Simulation summary

Ta2Mo2AgCu3 (P4mm)
functional: SG4
mean atomic volume: 15 A^3/atom

ScPd2Ni (P4/mmm), spins alternating (110) planes
functional: PBEsol
mean atomic volume: 14 A^3/atom

aluminum indium selenide (AlIn<sub>2</sub>Se<sub>3</sub>) (P1), ε_[010] = +1.2%, uniaxial
functional: rev-vdW-DF2
mean atomic volume: 28 A^3/atom

B20 CrSi, ε_[110] = -4.5%, uniaxial
functional: r2SCAN
mean atomic volume: 12 A^3/atom
lab value: unstrained CrSi (P213): volume = 12.33 Å³/atom (diffraction)

RhPt<sub>2</sub>Cu<sub>4</sub>Ni intermetallic (I4/mmm), -1.5% (001) biaxial strain
functional: HSE06
mean atomic volume: 13 A^3/atom

Re<sub>3</sub>Fe<sub>2</sub>Ni<sub>2</sub> intermetallic (Imm2), at a pressure of 15 GPa
functional: PET-OMat-S (machine-learned potential)
mean atomic volume: 12 A^3/atom

ordered Hg<sub>0.25</sub>Cd<sub>0.75</sub>Te (R3m)
functional: r2SCAN
mean atomic volume: 35 A^3/atom

ZrTe (F-43m)
functional: PBEsol
mean atomic volume: 33 A^3/atom
lab value: ZrTe (P-6m2): volume = 23.63 Å³/atom (diffraction)

NOIF<sub>4</sub> (I4cm), at a pressure of 1 GPa
functional: PET-OMAD-S+D3(BJ) (machine-learned potential)
mean atomic volume: 15 A^3/atom

zirconium tantalum silicide (ZrTa<sub>3</sub>Si<sub>2</sub>) (Fmm2)
functional: MACE-MPA-0 (machine-learned potential)
mean atomic volume: 17 A^3/atom

Ca<sub>2</sub>Ag intermetallic (P-62m)
functional: PET-OMAD-S (machine-learned potential)
mean atomic volume: 29 A^3/atom

hexagonal Al<sub>4</sub>SiC<sub>4</sub>, -2% (0001) biaxial strain
functional: r²SCAN-L
mean atomic volume: 11 A^3/atom
lab value: unstrained Al4SiC4 (P63mc): volume = 11.20 Å³/atom (298 K, diffraction)